YOCl (P4/nmm): calculated and measured properties

### Lattice constant a
| source | value | notes |
|---|---|---|
| DFT (LDA) | 3.828 Å | calculated |
| measured | 3.903 Å | PbFCl type |

### Formation energy
| source | value | notes |
|---|---|---|
| DFT (LDA) | -3.479 eV/atom | calculated |
| SevenNet-0 (machine-learned potential) | -3.114 eV/atom | calculated |
| MACE-MPA-0 (machine-learned potential) | -3.204 eV/atom | calculated |
| HSE06+D3 | -3.409 eV/atom | calculated |
| measured | -1005 kJ/mol, or -3.472 eV/atom | formation enthalpy, powder, 298 K, solution calorimetry in 4 N HCl |

### Lattice constant c
| source | value | notes |
|---|---|---|
| DFT (LDA) | 6.484 Å | calculated |
| measured | 6.597 Å | PbFCl type |

### Volume
| source | value | notes |
|---|---|---|
| CHGNet 0.3.0+D3(BJ) (machine-learned potential) | 16.78 Å³/atom | calculated |
| DFT-PBEsol | 16.36 Å³/atom | calculated |
| SevenNet-0 (machine-learned potential) | 17.37 Å³/atom | calculated |
| TPSS | 16.9 Å³/atom | calculated |
| MACE-MPA-0 (machine-learned potential) | 16.88 Å³/atom | calculated |
| HSE06+D3 | 16.21 Å³/atom | calculated |
| SCAN | 16.75 Å³/atom | calculated |
| DFT-PBE | 17.19 Å³/atom | calculated |
| DFT (LDA) | 15.83 Å³/atom | calculated |
| measured | 16.75 Å³/atom | diffraction |